Calculated properties

Hf4TiS6Se4 (space group No. 156) (uniaxial strain ε = +1% along [1-100]) was studied in r2SCAN+D3(BJ) (remark: without LO-TO splitting), where its highest phonon wavenumber at q = 0 (without LO–TO splitting) equals 329 cm^-1.
Within r²SCAN, ZrAsSe (space group No. 71) (remark: without LO-TO splitting) is found to have a highest phonon wavenumber at q = 0 (without LO–TO splitting) of 247 cm^-1.
Sn4SiGe3 (space group No. 8) (+1% strain along the [001] axis, no transverse cell relaxation) was studied in SevenNet-0+D3(BJ) (machine-learned potential) (remark: without LO-TO splitting), where its highest phonon wavenumber at q = 0 (without LO–TO splitting) equals 317 cm^-1.
Within r²SCAN, φ-AgIn2 (space group I4/mcm) (remark: doubtful: the k-mesh, or the interpolation on it, may be too coarse; without LO-TO splitting) is found to have a highest phonon wavenumber at q = 0 (without LO–TO splitting) of 162 cm^-1.
Ti3W2Ru (space group P4/mmm) was studied in HSE06 (remark: without LO-TO splitting), where its highest phonon wavenumber at q = 0 (without LO–TO splitting) equals 329 cm^-1.
Within PBEsol, RbNaBr2 (space group R-3m) (remark: without LO-TO splitting) is found to have a highest phonon wavenumber at q = 0 (without LO–TO splitting) of 151 cm^-1.
Within PET-OMAD-S+D3(BJ) (machine-learned potential), NS2O (space group No. 2) (under an applied pressure of 8 GPa) (remark: without LO-TO splitting) is found to have a highest phonon wavenumber at q = 0 (without LO–TO splitting) of 1120 cm^-1.
Al4N3P (space group No. 156) (cell parameters taken from Ga4N3P) was studied in HSE06 (remark: without LO-TO splitting), where its highest phonon wavenumber at q = 0 (without LO–TO splitting) equals 734 cm^-1.
Within PBEsol, AlB3P2As2 (space group No. 156) (biaxially strained by +2% in the (0001) plane) (remark: without LO-TO splitting) is found to have a highest phonon wavenumber at q = 0 (without LO–TO splitting) of 729 cm^-1.
NbAu (space group No. 123) was studied in BEEF-vdW (remark: without LO-TO splitting), where its highest phonon wavenumber at q = 0 (without LO–TO splitting) equals 174 cm^-1.
Within SevenNet-0 (machine-learned potential), CdGe2O5 (space group No. 15) (remark: without LO-TO splitting) is found to have a highest phonon wavenumber at q = 0 (without LO–TO splitting) of 804 cm^-1.
TaAs (tantalum arsenide) (space group No. 109) (uniaxial strain ε = +1% along [001]) was studied in SevenNet-0+D3(BJ) (machine-learned potential) (remark: without LO-TO splitting), where its highest phonon wavenumber at q = 0 (without LO–TO splitting) equals 227 cm^-1. In the lab, TaAs (I41md) shows a highest zone-centre phonon of 261 cm⁻¹ (at room temperature, by polarised Raman scattering, on a single crystal).